At the GGA-PBEsol level, Ni3RhAg2Cu6 [I4mm] shows a formation energy from the elements of 0.10 eV atom⁻¹.
At the HSE06 hybrid DFT level, GaAl3N4 [Cc] shows a theoretical max. energy gap near E_F of 4.495 eV and a theoretical gap between the highest occupied and lowest unoccupied levels of 4.495 eV. Experimentally, Al0.75Ga0.25N (alloy, wurtzite, P63mc) has a band gap of 5.25 eV (film, 300 K, deep-UV photoluminescence).
At the r²SCAN+rVV10 level, the Co(Se)⁰ defect in Ti6CoSe2 [P31m] (27-atom simulation cell) shows an average DOS within approximately ±0.4 eV of the Fermi level of 0.894 states/eV per atom.
According to HISS, a neutral Au-on-La antisite in LaCuAuGe2 [I-4m2] (25-atom cell) has an average DOS within approximately ±0.4 eV of the Fermi level of 0.247 states/eV per atom.
At the HISS level, the (100) surface plane of Ca2Pd3 [P4/mbm] (thickness t = 10.5 Å) (remark: doubtful: it includes the strain energy of another functional's geometry) shows a surface energy γ of 0.88 J/m^2.
At the r2SCAN meta-GGA level, P substituting for Te in Cu2ZnSnSe3Te [Cm] (1 in 4) shows a unit cell dimension a of 8.166 angstrom, a unit cell dimension b of 8.086 angstrom, a unit-cell edge length c of 7.072 angstrom, an average distance from the dopant site to its 4 nearest neighbors of 2.319 angstrom and a volumetric strain based on volume per atom of -2.296 %.
According to HSE06 hybrid DFT, the (001) surface plane of Na2Li2IrO4 [C2/m] (thickness t = 6.0 Å) (remark: doubtful: a missing or small moment may come from starting with too little spin, or none) has a WF of 3.34 eV.
At the HSE06 hybrid DFT level, Cs2MgSnS4 [I-42m] shows a theoretical band-gap energy of 3.57 eV.
According to r²SCAN+rVV10, the (100) surface plane of Ta6CrRu [I4/mmm] (thickness t = 11.2 Å) has a WF of 4.75 eV.
At the HSE06 hybrid DFT level, the V(P)⁰ defect (site 2 of 2) in Ga6P2AsSb3 [P1] (24-atom simulation cell) shows a theoretical gap between the highest occupied and lowest unoccupied levels of 0.000 eV.
According to r2SCAN meta-GGA, the N(O) defect (site 2 of 5) in Y2VO5 [C2/c] (1 of 20 replaced) has a total magnetic moment per cell of 3 Bohr magnetons and a largest local magnetic moment (spin contribution) of 0.754 Bohr magnetons.
According to BEEF-vdW, the (100) surface plane of LaCo2Ga5 [Immm] (thickness t = 6.0 Å) has an average DOS within approximately ±0.2 eV of the Fermi level of 0.861 states/eV per atom.
According to r²SCAN+rVV10, Zr3Ti5PN7 [C2] (far pair) has an average DOS within approximately ±0.4 eV of the Fermi level of 0.415 states/eV per atom.
According to HSE06 hybrid DFT, the V(Ta)⁰ defect in TaTi2Si3 [P2/m] (36-atom supercell, elemental reference states) (remark: doubtful: it includes the strain energy of another functional's geometry) has a ΔE_f of 1.94 eV.
According to GGA-PBEsol, the Ta(Ti) defect in TiNi3Ge2 [P6_3/mmc] (1 of 6 replaced) has an average DOS within approximately ±0.4 eV of the Fermi level of 0.686 states/eV per atom.
According to optB86b-vdW, the V(La)⁰ defect in MgLaPd2 [R-3m] (64-atom simulation cell) has an average DOS within approximately ±0.4 eV of the Fermi level of 0.463 states/eV per atom.
At the GGA-PBEsol level, Zr2TaGe2 [P4/mbm] shows an average DOS within approximately ±0.4 eV of the Fermi level of 0.482 states/eV per atom, a polycrystalline shear modulus in the Voigt-Reuss-Hill approximation of 100.8 GPa, an E_VRH of 249.7 GPa, a c11 of 300.4 GPa, a c12 of 97.56 GPa and a c13 of 104.8 GPa.
At the vdW-DF3-opt1 level, MgLa4Zn3 [Pmmm] shows an average DOS within approximately ±0.4 eV of the Fermi level of 0.985 states/eV per atom.
According to GGA-PBEsol, WMoS3Se [Pmc2_1] has a theoretical max. energy gap near E_F of 0.867 eV and a theoretical gap between the highest occupied and lowest unoccupied levels of 0.867 eV.
At the DFT-LDA level, the (010) surface plane of LiAuP2 [C2/m] (thickness t = 8.0 Å) shows a theoretical band-gap energy of 0.00 eV.
According to HSE06 hybrid DFT, SrAu3Zn2 [P6/mmm] has a bulk modulus K of 82 GPa.
According to r2SCAN meta-GGA, the (110) surface of Lu2Ge2O7 [C2/m] (16.1 Å film) has an E_vac − E_CBM of 2.92 eV.
According to HSE06 hybrid DFT, a B dopant on a Zn site (site 3 of 5) in monoclinic CdZn₅S₃Se₃ [Cm] (1 of 15 replaced) has a theoretical max. energy gap near E_F of 2.399 eV and a theoretical gap between the highest occupied and lowest unoccupied levels of 0.000 eV.
At the r2SCAN meta-GGA level, the (010) surface plane of Ga2S2Te [Cc] (thickness t = 6.9 Å) shows a theoretical direct gap E_g,dir of 1.435 eV.